{"compound": "CdInGaSe4", "space_group": "I-4", "system": "(110) plane strained biaxially by -1.5%", "method": "r2SCAN meta-GGA", "electron effective mass m* [m_0]": 0.15}
{"compound": "rhombohedral Sb", "method": "GGA-PBE", "remark": "without LO-TO splitting", "maximum zone-center phonon frequency (no LO-TO splitting) [cm^-1]": 145, "experiment": "highest zone-centre phonon 150.8 cm⁻¹ (single crystal, 290 K, femtosecond pump-probe reflectivity)"}
{"compound": "Hf2Ti2VN5", "space_group": "R-3m", "method": "PET-OMAD-S (machine-learned potential)", "frequency of the lowest Γ-point optical mode (negative values denote imaginary frequencies) [cm^-1]": 102.0}
{"compound": "HfTi2VO8", "space_group": "P2", "system": "(010) plane strained biaxially by -0.8%", "method": "HSE06 hybrid DFT", "largest local magnetic moment (spin contribution) [Bohr magnetons]": 0.765}
{"compound": "RuCuAl", "space_group": "F-43m", "method": "PET-OMat-S (machine-learned potential)", "formation energy [eV/atom]": 0.22}
{"compound": "LiAgO", "space_group": "C2/c", "system": "under 2.5 GPa", "method": "GGA-PBEsol", "volume per atom [Å^3/atom]": 12.4}
{"compound": "LiTiIr2", "space_group": "Fm-3m", "method": "GGA-PBEsol", "volume per atom [Å^3/atom]": 13.3}
{"compound": "NiSnO2Cl2", "system": "atomically thin sheet, uniaxial strain of +0.75% parallel to the shortest primitive vector", "method": "HSEsol", "net magnetic moment μ [μB/atom]": 0.33}
{"compound": "VBr2", "space_group": "P-3m1", "system": "fixed VI2 cell", "method": "PET-OMat-S+D3(BJ) (machine-learned potential)", "C44 [GPa]": 4.93, "Poisson's ratio (Voigt–Reuss–Hill average)": 0.052}
{"compound": "PbCdSe2", "space_group": "R3m", "system": "under 2 GPa", "method": "PBEsol+D3(BJ)", "theoretical minimum direct band gap [eV]": 1.540}
{"compound": "PbGe7", "space_group": "P3m1", "system": "+3.6% strain along the [1-100] axis, no transverse cell relaxation", "method": "GFN1-xTB (tight binding)", "DOS within ~0.2 eV of EF [states/eV per atom]": 0.113, "strain-induced change in total energy [meV/atom]": 8.679, "uniaxial stress (+ tensile, − compressive) [GPa]": 2.912}
{"compound": "ZnSO4", "space_group": "F-43m", "system": "under 3 GPa", "method": "vdW-DF-cx", "theoretical band gap [eV]": 4.59}
{"compound": "Li3P", "space_group": "Fm-3m", "method": "GW (G0W0@PBE)", "theoretical minimum direct band gap [eV]": 4.202}
{"compound": "HfSe2O6", "space_group": "P21/c", "method": "GGA-PBE", "Debye temperature from elastic constants [K]": 253.2}
{"compound": "Pt2NiSi6", "space_group": "P-3m1", "method": "GGA-PBE", "formation energy [eV/atom]": -0.36}
{"compound": "ordered Ge0.1Si0.9", "space_group": "R3m", "system": "+0.8% uniaxial deformation along [0001]", "method": "PET-OMAD-S (machine-learned potential)", "volume per atom [Å^3/atom]": 20.4}
{"compound": "ordered W0.5Mo0.5S2", "space_group": "P-6m2", "system": "+1% uniaxial deformation along [0001]", "method": "r2SCAN+D3(BJ)", "remark": "without LO-TO splitting", "maximum zone-center phonon frequency (no LO-TO splitting) [cm^-1]": 473}
{"compound": "Co4NiPtCu2", "space_group": "P2/m", "method": "DFT-LDA", "DOS within ~0.2 eV of EF [states/eV per atom]": 1.201, "spin polarization near the Fermi level [%]": -65.02, "largest local magnetic moment (spin contribution) [Bohr magnetons]": 1.578}
{"compound": "W6Cr7", "space_group": "R-3m", "method": "GGA-PBEsol", "remark": "doubtful: it includes the strain energy of another functional's geometry", "formation energy [eV/atom]": 0.07}
{"compound": "Zr2Ni2GeSi", "space_group": "Pmn2_1", "method": "GGA-PBE", "remark": "doubtful: it includes the strain energy of another functional's geometry", "formation energy [eV/atom]": -0.83}
{"compound": "Na2Sb2TeSe3", "space_group": "Pm", "system": "(001) plane strained biaxially by -3%", "method": "HSE06@PBE", "theoretical band gap [eV]": 1.30}
{"compound": "WC-type VN", "space_group": "P-6m2", "method": "BLYP", "D(EF) [states/eV per atom]": 0.160, "mean carrier speed at the Fermi energy [10⁵ m/s]": 2.236}
{"compound": "ordered W0.5Mo0.5", "space_group": "Cmmm", "system": "(100) plane strained biaxially by +2.4%", "method": "EAM (force field)", "remark": "without LO-TO splitting", "maximum zone-center phonon frequency (no LO-TO splitting) [cm^-1]": 246}
{"compound": "Mg2WGeO6", "space_group": "R3", "method": "GGA-PBE", "density [g/cm³]": 5.827, "average distance from each atom to its closest neighbor [Å]": 1.995, "length of lattice vector a [Å]": 5.363, "c-axis lattice parameter [Å]": 13.77, "⟨d⟩ from the W site to its 6 NNs [Å]": 1.960}
{"compound": "V3S4Se2", "space_group": "P-3m1", "system": "+1.5% uniaxial strain along [11-20], other dimensions held", "method": "DFT-LDA", "remark": "doubtful", "net magnetic moment μ [μB/atom]": 0.01}
{"compound": "BaGdFe4O7", "space_group": "P2_1", "method": "PBE+U", "net magnetic moment μ [μB/atom]": 0.61}
{"compound": "TiNbC2", "space_group": "P4/mmm", "method": "DFT-LDA", "DOS within ~0.2 eV of EF [states/eV per atom]": 0.312, "mean carrier speed at the Fermi energy [10⁵ m/s]": 6.489}
{"compound": "ordered In0.75Ga0.25P", "space_group": "Amm2", "system": "(001) plane strained biaxially by +1.5%", "method": "GLLB-SC", "direction-averaged hole mass mh (harmonic mean) [m_0]": 0.221}
{"compound": "Na2Cr3SbO8", "space_group": "R-3m", "method": "PBE+U", "net magnetic moment μ [μB/atom]": 0.00}
{"compound": "Pb2ZrTiO6", "space_group": "Pmm2", "method": "GGA-PBEsol", "remark": "doubtful: the cell's symmetry or starting geometry may have kept it from a lower structure", "direction-averaged hole mass mh (harmonic mean) [m_0]": 0.516}
{"compound": "Pb3HfTi2O9", "space_group": "Cm", "method": "MACE-MPA-0+D3(BJ) (machine-learned potential)", "K0 [GPa]": 99}
{"compound": "Li4CaCdGe2", "space_group": "R-3m", "system": "(0001) plane strained biaxially by -2%", "method": "GGA-PBE", "length of lattice vector a [Å]": 4.539, "c-axis lattice parameter [Å]": 23.82, "density [g/cm³]": 3.815, "average distance from each atom to its closest neighbor [Å]": 2.707, "d_min(Li–first shell) [Å]": 2.606, "maximum first-shell bond length around lithium [Å]": 3.274}